{"compound": "Ge", "method": "r2SCAN+D4", "static dielectric constant κ": 17, "experiment": "static permittivity 16 (n-type)"}
{"compound": "rock-salt CaSe", "method": "DFT-LDA", "static dielectric constant κ": 12, "experiment": "static permittivity 7.8"}
{"compound": "cristobalite-type BPO4", "space_group": "I-4", "method": "PBE+D3", "static dielectric constant κ": 5}
{"compound": "CuCaP2O7", "space_group": "P21/c", "method": "DFT (PBEsol)", "static dielectric constant κ": 9, "experiment": "static permittivity 9.8 (monoclinic, ceramic, LCR meter)"}
{"compound": "PbO", "space_group": "P4/nmm", "method": "revPBE", "remark": "it relaxed far from the starting structure", "static dielectric constant κ": 9, "experiment": "static permittivity 25.9 (tetragonal, 298 K)"}
{"compound": "zabuyelite (Li2CO3)", "space_group": "C2/c", "method": "r2SCAN+D3", "static dielectric constant κ": 5, "experiment": "static permittivity 4.9 (monoclinic, at 166 kHz)"}
{"compound": "SrGeO3", "space_group": "Pm-3m", "method": "r2SCANh", "static dielectric constant κ": 19, "experiment": "static permittivity 100 (perovskite, approximate, powder compact, capacitance at 100 kHz, decompressed high-pressure phase, far-IR reflectivity and capacitance)"}
{"compound": "LiMgPO4", "space_group": "Pnma", "method": "r2SCANh", "static dielectric constant κ": 7, "experiment": "static permittivity 6.4 (ceramic, sintered at 950 °C)"}
{"compound": "barite (BaSO4)", "method": "PBE+D3", "static dielectric constant κ": 13, "experiment": "static permittivity 7.7 (barite, single crystal, principal axis 3)"}
{"compound": "W2Na2O7", "space_group": "Cmce", "method": "revPBE", "static dielectric constant κ": 10, "experiment": "static permittivity 8.1 (ceramic, microwave frequency)"}
{"compound": "CoRbF3", "space_group": "Pm-3m", "method": "r2SCAN+U, with HSE06's ε∞", "remark": "with the DFT code's ε∞", "static dielectric constant κ": 6, "experiment": "static permittivity 6.14 (capacitance at 100 kHz)"}
{"compound": "YAP (AlYO3)", "method": "RPBE", "static dielectric constant κ": 20, "experiment": "static permittivity 16 (300 K, at 10 GHz)"}
{"compound": "scheelite-type GdLiF4", "method": "BLYP", "static dielectric constant κ": 9}
{"compound": "marshite (CuI)", "method": "HSE06 hybrid DFT", "static dielectric constant κ": 7, "experiment": "static permittivity 6.5"}
{"compound": "Ba3MgNb2O9", "space_group": "P-3m1", "method": "HSE06+D3", "static dielectric constant κ": 33, "experiment": "static permittivity 32 (complex perovskite, ceramic, microwave frequency)"}
{"compound": "kyawthuite (BiSbO4)", "space_group": "C2/c", "method": "HSEsol", "static dielectric constant κ": 19, "experiment": "static permittivity 19.3 (powder, microwave dielectric measurement)"}